DFT results

crystal & symmetry & system & method & remark & result & measured \\
\hline
Fe₃Si & Fm3̄m & - & r2SCAN meta-GGA & - & modulus of rigidity (G) 49 GPa; elastic modulus (E) 136 GPa & shear modulus 88 GPa (experimental value quoted from Rausch and Kayser), Young's modulus 228 GPa (experimental value quoted from Rausch and Kayser) \\
GaSiO3 & I41/a & (100) surface & r2SCAN meta-GGA & - & specific surface energy 0.90 J/m2 & - \\
Na₃Ba₇Pt₂ & Cmmm & - & r2SCAN meta-GGA & - & density ρ 3.87 g/cm3; decomposition energy ΔEd (compound minus competing phases) 9 meV/atom; E_coh per atom 2.79 eV atom⁻¹; density of states at the Fermi energy 0.69 per eV per atom & - \\
Sc5Sb4Te & Immm & - & r2SCAN+rVV10 & - & ΔHf -1.19 eV atom⁻¹ & - \\
InGe₂SbTe₅ (011̄2) surface & P3m1 & - & r2SCAN+rVV10 & - & specific surface energy 0.41 J/m2 & - \\
MgVO₃ (100) surface & Pnma & on: cation & r2SCAN+U & - & E_ads(CO) on a metal or metalloid ion -0.50 eV & - \\
LaInO & P4/nmm & - & r2SCAN meta-GGA & - & ΔHf -2.28 eV atom⁻¹ & - \\
Ag₂HgSnSeS₃ (001) surface & Cm & - & r2SCAN+rVV10 & - & specific surface energy 0.38 J/m2 & - \\
FeCo6 & C2/m & - & r2SCAN meta-GGA & 74% if the elements aren't told apart & percentage area of the main crystallographic form in the equilibrium habit 26.2 % & - \\
Zn₄Cr₃Ti(P₂O₇)₄ & P1 & - & r2SCAN+U & the magnetic order is undecided & maximum magnetic moment on an individual atom 3.14 μ_B; saturation magnetization 0.33 T; energy of the lowest non-ferromagnetic order relative to the ferromagnetic state 0.0 meV per magnetic atom & - \\
Hf₂N (011̄1) surface & P3̄m1 & - & r2SCAN meta-GGA & - & work function φ 3.95 eV & - \\
tetragonal CrB & - & - & DFT (PBEsol) & - & compression modulus 323 GPa & CrB (Cmcm): bulk modulus 269 GPa (powder, X-ray diffraction under hydrostatic compression) \\
La₂Zr₂O₇ pyrochlore & - & - & r2SCAN meta-GGA & - & electron polaron level depth (E_CBM − ε_pol) 2.16 eV; self-trapping energy EST for electrons 0.85 eV; depth of the self-trapped electron level on Zr 2.16 eV & - \\
Y₃InN₂ & P6₃/mmc & - & DFT-LDA & - & ΔHf -1.55 eV atom⁻¹ & - \\
Lu₁₂Y₁₁NbO₂₆(O₂)₁₁ & P1 & - & r2SCAN meta-GGA & - & average volume per atom 12.4 Å³/atom & - \\
skutterudite Sn₃Ir₂Te₃ (31̄2̄4) surface & - & - & r2SCAN+rVV10 & - & specific surface energy 1.17 J/m2 & - \\